Simulation summary

Compound & Symmetry & Method & Remark & Volume [Å³/atom] & expt. \\
\hline
CoNiB2 & Pm & r2SCAN meta-GGA & - & 8 & - \\
Cu2Ag7 & P-31m & EAM (force field) & - & 16 & - \\
InAl2P2Sb & P3m1 & r2SCAN+SOC & - & 25 & - \\
delta-tungsten mononitride & P-6m2 & DFT (PBEsol) & - & 10 & volume = 10.23 Å³/atom (diffraction) \\
yttrium monosilicide (YSi) & P21/m & r2SCAN+SOC & - & 22 & - \\
orthorhombic LaYO3 & Pnma & MACE-MPA-0 (machine-learned potential) & - & 16 & - \\
MgTi4Rh5 & P4/mmm & PET-OMat-S (machine-learned potential) & - & 15 & - \\
Al5Ga3Ge4O20 & P1 & MACE-MPA-0 (machine-learned potential) & - & 12 & - \\
Ta2Ni2GeSi & Pmc21 & r2SCAN meta-GGA & - & 14 & - \\
CdSn3Te4 & Pm-3m & r2SCAN meta-GGA & - & 31 & - \\
MgCd4S3TeSe & Pm & HSE06 hybrid DFT & - & 28 & - \\
InAl3P2As2 & Cm & GFN1-xTB (tight binding) & - & 23 & - \\
niobium disulphide (NbS2) & P-6m2 & r2SCAN+D3(BJ) & - & 19 & - \\
SrCd6Zn3Ag & P-6m2 & DFT (PBEsol) & - & 21 & - \\
Mn5Co6Si & Immm & MACE-MPA-0 (machine-learned potential) & - & 12 & - \\
ordered Ta0.5Nb0.5C & I41/amd & DFT (PBEsol) & - & 11 & - \\
Sr5NbV3O15 & P3m1 & r2SCAN meta-GGA & - & 12 & - \\
RhTeBr & C2/m & PET-OMAD-S+D3(BJ) (machine-learned potential) & doubtful: it relaxed to a cell whose proportions differ from the given one's by over 8% & 22 & - \\
NbRuN & P4/nmm & DFT (PBEsol) & - & 12 & - \\
Ti2Ni2Sn & P42/mnm & r2SCAN meta-GGA & - & 15 & - \\
V6AsP & Pm-3 & DFT (PBEsol) & - & 12 & - \\
K2Rh2Se3S & Cm & PET-OMat-S (machine-learned potential) & - & 23 & - \\
C2S (Ca2SiO4) & C2/c & HSE06 hybrid DFT & - & 14 & Ca2SiO4 (P21/c): volume = 12.32 Å³/atom (diffraction) \\
Sc2CoSi2 & C2/m & r2SCAN meta-GGA & - & 16 & - \\
Ti2MnTe6 & C2/m & r2SCAN+rVV10 & - & 27 & - \\
ordered Mg0.5Zn0.5Te & Pna21 & HSE06 hybrid DFT & - & 31 & - \\
HfZrIr2W2 & Imm2 & HSE12s & - & 17 & - \\
PtPd4Ag2Au2 & Immm & r2SCAN meta-GGA & - & 16 & - \\
MgLa2Ir3Ga4 & P-4m2 & PET-OMAD-S (machine-learned potential) & - & 19 & - \\
In5CN4 & I4/m & PET-OMAD-S (machine-learned potential) & - & 13 & - \\
La2Pd6Al & R-3m & r2SCAN meta-GGA & - & 19 & - \\
Mg2Cd3SeSTe3 & C2221 & SevenNet-0 (machine-learned potential) & - & 32 & - \\